{"formula": "zinc(II) oxide", "case": "(0001)-plane biaxial strain: -2.4%", "xc": "DFT (PBE)", "V/N [Å^3/atom]": 11.9, "experiment": "unstrained ZnO (P63mc): volume 11.90 Å³/atom (298 K, diffraction)"}
{"formula": "TiS2", "sg": "Fd-3m", "case": "on the lattice of MnS2", "xc": "DFT (PBEsol)", "average nearest-neighbor distance ⟨dNN⟩ [Å]": 2.382, "Ti-site bond length averaged over the 6 nearest neighbours [Å]": 2.382}
{"formula": "MgPtAgGa", "sg": "F-43m", "xc": "DFT (PBEsol)", "E_f [eV atom⁻¹]": -0.35}
{"formula": "copper gallium disulfide", "sg": "P3m1", "xc": "WC", "remark": "doubtful: it includes the strain energy of another functional's geometry", "E_f [eV atom⁻¹]": -0.51}
{"formula": "Ni2GeSi", "sg": "P21/m", "case": "uniaxial [010] strain of -1%", "xc": "DFT (PBE)", "computed energy band gap [eV]": 0.00}
{"formula": "Be2KBO3F2", "sg": "R-3c", "xc": "PBE+D3", "E_f [eV atom⁻¹]": -2.89}
{"formula": "magnesium phosphide", "sg": "P-3m1", "xc": "DFT (PBE)", "effective mass of electrons [m_e]": 0.34}
{"formula": "calcium orthostannate", "sg": "Pbam", "case": "uniaxial [001] strain of -1%", "xc": "r2SCAN meta-GGA", "ΔE vs. the undeformed cell [meV/atom]": 0.899, "axial stress under uniaxial loading (tensile positive) [GPa]": -2.230}
{"formula": "Ag2BC2", "sg": "I4/mmm", "xc": "DFT (PBE)", "density of states within about 0.2 eV of the Fermi energy [states/eV per atom]": 0.361}
{"formula": "MoW3S4Se4", "sg": "Pmm2", "case": "pressurized to 2 GPa", "xc": "GFN1-xTB (tight binding)", "V/N [Å^3/atom]": 17.4}
{"formula": "PdK2C2", "sg": "P-3m1", "case": "(10-10)-plane biaxial strain: -2.25%", "xc": "DFT (PBEsol)", "c-axis length [Å]": 5.112, "volumetric mass density [g/cm³]": 3.010, "average nearest-neighbor distance ⟨dNN⟩ [Å]": 2.069, "min. C–1NN distance [Å]": 1.263, "longest C bond length in the first coordination shell [Å]": 1.263, "experiment": "unstrained PdK2C2 (P-3m1): c = 5.282 Å (298 K, neutron powder diffraction)"}
{"formula": "SnTi2PbO6", "sg": "P4/mmm", "case": "pressurized to 6 GPa", "xc": "r2SCAN meta-GGA", "remark": "doubtful", "effective mass of electrons [m_e]": 0.69}
{"formula": "Fe6GaSn", "sg": "P4/mmm", "xc": "DFT (PBE)", "net spin moment [μ_B/atom]": 1.67}
{"formula": "H2InFeO4", "sg": "Pm", "xc": "DFT-LDA", "E_f [eV atom⁻¹]": -1.52}
{"formula": "MoWN2", "sg": "P63/mmc", "case": "uniaxial [0001] strain of +0.75%", "xc": "DFT (PBEsol)", "avg. transverse strain εT [%]": -0.192}
{"formula": "PbSnSiO6", "sg": "P2", "xc": "DFT-LDA", "volumetric mass density [g/cm³]": 4.350, "average nearest-neighbor distance ⟨dNN⟩ [Å]": 1.760, "unit cell dimension a [Å]": 5.527, "b-axis length [Å]": 6.203, "c-axis length [Å]": 5.632, "β angle of the conventional unit cell [deg]": 117.2}
{"formula": "ReMo3S8", "sg": "Imm2", "xc": "GFN1-xTB (tight binding)", "remark": "doubtful: it relaxed to a cell whose proportions differ from the given one's by over 8%", "V/N [Å^3/atom]": 17.7}
{"formula": "Ga2In5PAs6", "sg": "R3m", "case": "(0001)-plane biaxial strain: +1.5%", "xc": "GFN1-xTB (tight binding)", "V/N [Å^3/atom]": 26.6}
{"formula": "In3Au3Ti2", "sg": "Amm2", "xc": "MACE-MPA-0 (machine-learned potential)", "V/N [Å^3/atom]": 18.9}
{"formula": "TiSiO4", "sg": "P2", "case": "+3% uniaxial strain along [001], other dimensions held", "xc": "PBEsol+U", "computed energy band gap [eV]": 4.20}
{"formula": "Zr2HfTiO8", "sg": "P1", "case": "+1% biaxial strain in the (100) plane", "xc": "DFT-LDA", "unit cell dimension a [Å]": 4.965, "b-axis length [Å]": 5.139, "c-axis length [Å]": 5.234, "volumetric mass density [g/cm³]": 6.768, "average nearest-neighbor distance ⟨dNN⟩ [Å]": 2.006, "longest Zr bond length in the first coordination shell [Å]": 2.234}
{"formula": "cadmium metastannate", "sg": "Cm", "xc": "DFT (PBE)", "E_f [eV atom⁻¹]": -1.38}
{"formula": "Al5P4As", "sg": "Imm2", "case": "uniaxial [100] strain of -1%", "xc": "DFT (PBEsol)", "remark": "doubtful", "mean clamped-ion dielectric constant": 8.568, "direction-averaged n(0)": 2.927}
{"formula": "Heusler TiFe2Sn", "sg": "Fm-3m", "xc": "DFT (PBEsol)", "remark": "without LO-TO splitting", "highest phonon wavenumber at q = 0 (without LO–TO splitting) [cm^-1]": 273}